First-principles data

* TiGeSi2O8 (space group P3m1): LDA volume 19.4 Å³ per atom
* ordered Zr0.5Hf0.5O2 (space group P-4m2): AM05 volume 11.1 Å³ per atom
* Ti2TaNi2PdGe3 (space group Amm2), -0.75% biaxial strain in the (001) plane: SevenNet-l3i5 (machine-learned potential) volume 14.5 Å³ per atom
* Mg4SSeTe2 (space group Pm): SevenNet-0 (machine-learned potential) volume 29.4 Å³ per atom
* Co2NiCu (space group Pmm2), (001)-plane biaxial strain: -3.6%: MACE-MPA-0 (machine-learned potential) volume 10.7 Å³ per atom
* rock-salt titanium(III) nitride: PBE volume 9.6 Å³ per atom; vs lab value: volume 9.49 Å³/atom (diffraction)
* In3GaTe2Se2 (space group F222), -1.5% biaxial strain in the (010) plane: MACE-MPA-0 (machine-learned potential) volume 29.9 Å³ per atom
* MgCdIn4Te8 (space group F-43m): LDA volume 32.1 Å³ per atom
* silicon(IV) oxide (space group P6522): non-SCC DFTB (tight binding) volume 17.2 Å³ per atom; vs lab value: SiO2 (P3221): volume 12.58 Å³/atom (298 K, diffraction)
* Mg2ScNbO6 (space group P4/mmm): MACE-MPA-0 (machine-learned potential) volume 12.9 Å³ per atom
* ScBN2 (space group Aem2): r2SCAN+rVV10 volume 9.7 Å³ per atom
* In5AlP6 (space group P3m1): PET-MAD-S 1.6 (machine-learned potential) volume 24.8 Å³ per atom
* Ti2IrCo2Al (space group Amm2), (100)-plane biaxial strain: +1.5%: PET-OMat-S (machine-learned potential) volume 13.7 Å³ per atom
* Li3Ni3OF7 (space group R3m): PBE+U volume 10.8 Å³ per atom
* Fe2S3O9 (space group P63/m): PBE+U volume 14.4 Å³ per atom
* IrPt3Ge2Si2 (space group Pm), (001)-plane biaxial strain: +3%: rev-vdW-DF2 volume 16.4 Å³ per atom
* WC-type niobium(III) nitride: LDA volume 10.5 Å³ per atom; vs lab value: volume 10.44 Å³/atom (diffraction)
* HfTiAg (space group I4mm): PBEsol volume 18.2 Å³ per atom
* Ga2AlAs3 (space group P3m1), (0001)-plane biaxial strain: +3%: PET-OMAD-S+D3(BJ) (machine-learned potential) volume 23.1 Å³ per atom
* ordered In0.75Ga0.25Te (space group I422), (001)-plane biaxial strain: +3%: PBE volume 33.5 Å³ per atom
* 1T-hafnium(IV) sulfide (space group P-3m1), [1-100] axis strained uniaxially by +2%: r2SCAN+D3(BJ)-ATM volume 22.8 Å³ per atom
* ordered Sn0.125Si0.875 (space group R3): LDA volume 19.1 Å³ per atom
* TaNbO5 (space group C2/m), [010] axis strained uniaxially by -1.2%: SevenNet-l3i5+D3(BJ) (machine-learned potential) volume 14.0 Å³ per atom
* PtAl (space group P-6m2): PBE volume 15.3 Å³ per atom
* Ga7YP8 (space group P3m1): RPBE volume 23.0 Å³ per atom
* HfV3Se8 (space group P1): PBEsol volume 20.0 Å³ per atom
* InAuPdBi (space group F-43m): PBE volume 22.2 Å³ per atom
* Cu6MgO4 (space group P63mc): PBE volume 11.6 Å³ per atom
* TaVO5 (space group P21/m), -3% uniaxial strain along [100]: r2SCAN volume 12.6 Å³ per atom; vs lab value: unstrained TaVO5 (Pnma): volume 16.19 Å³/atom (diffraction)
* BaPd2SbBi (space group Pmm2), +2.4% biaxial strain in the (001) plane: SevenNet-0 (machine-learned potential) volume 26.7 Å³ per atom
* Fe4CoB2Si (space group I4/mcm): PBE volume 9.6 Å³ per atom
* WCrO6 (space group I4/mmm), at a pressure of 7.5 GPa: PBEsol (remark: doubtful) volume 12.2 Å³ per atom